We ran revPBE on the (100) surface of HfO2 (space group P42/nmc) (7.1 Å film) and found that its computed smallest direct gap is 3.923 eV. Experimentally, bulk HfO2 (monoclinic, P21/c) has a smallest direct gap of 5.61 eV (powder, 300 K, diffuse reflectance). When the (0 0 1) face of MnP-type WP (12.5 Å thick film) is calculated with DFT (PBE), the density of states within about 0.2 eV of the Fermi level is 0.493 states/eV per atom. We ran PET-OMat-S (machine-learned potential) on Sc3B5As7P (space group Pm) and found that its bulk modulus is 53 GPa. We ran DFT-LDA on the (1 1 0) face of rock-salt SnSe (6.3 Å thick film) and found that its work function is 4.36 eV. As measured, SnSe (Pnma) has a work function of 3.9 eV. We ran DFT-LDA on the (0 0 1) face of cesium iodide (CsI) (space group Fm-3m) (15.3 Å thick film) and found that its surface energy is 0.14 J/m2. When the (311) surface of Pd (space group Fm-3m) (10.5 Å film) is calculated with DFT (PBEsol), the work function is 5.04 eV. Experiment gives Pd (Fm-3m) a work function of 5.22 eV (polycrystal, photoelectric effect). We ran DFT (PBE) on ordered Ga0.5Al0.5P (space group R3m) and found that its lattice constant a is 3.895 Å, its lattice constant c is 19.08 Å, its density is 3.154 g/cm³, its mean distance to the nearest neighbour is 2.383 Å and its mean distance from Al to its 4 nearest neighbours is 2.382 Å. We ran r2SCAN meta-GGA on the (1 1 0) face of ordered Mg0.5Cd0.5 (space group Pmma) (6.9 Å thick film) and found that its density of states within about 0.2 eV of the Fermi level is 0.384 states/eV per atom. We ran MACE-MPA-0 (machine-learned potential) on lanthanum yttrium tantalum oxide (LaYTa2O8) (space group P2) and found that its shear modulus (Hill average) is 57.47 GPa, its Young's modulus (Hill average) is 149.9 GPa, its highest zone-centre vibration of the computed cell is 762.5 cm⁻¹, its energy of mixing from YTaO4 and LaTaO4 in the P2/c structure is 10.05 meV/atom, its Poisson's ratio (Hill average) is 0.304 and its longitudinal speed of sound in a polycrystal is 5.259 km/s. When a sheet of TaWS2Se2 (space group Cm) (1 layer) is calculated with PBE+D3(BJ), the cleavage energy is 0.61 J/m2. When ordered Mg0.5Zn0.5Se (space group R3m) is calculated with DFT (PBEsol), the hole mass (harmonic mean over directions) is 0.299 m_e, the shear modulus (Hill average) is 19.88 GPa, the Young's modulus (Hill average) is 53.20 GPa, the elastic constant C11 is 87.03 GPa and the elastic constant C12 is 40.34 GPa. We ran DFT (PBEsol) on the (1 0 0) face of NiPtGeSi (space group Pmn2_1) (5.2 Å thick film) and found that its work function is 4.63 eV. We ran DFT (PBE) on a Sb-on-Sn substitution in zinc tin selenide (ZnSnSe2) (space group Pm) (1-in-8 replacement) and found that its net spin moment of the cell is 1 μB and its largest spin moment on one atom is 0.619 μB. When the (001) surface of scheelite-type NaO4I (space group I41/a) (11.7 Å film) is calculated with r2SCAN meta-GGA, the ionization energy is 8.68 eV. When the (11-20) face of intermetallic CoAgAl4 (space group R-3m) (4.1 Å thick film) is calculated with r2SCAN meta-GGA, the computed band gap is 0.00 eV. We ran r2SCAN meta-GGA on the (110) surface of TiNbRuAl2 (space group I4mm) (6.5 Å film) and found that its surface energy is 1.90 J/m2.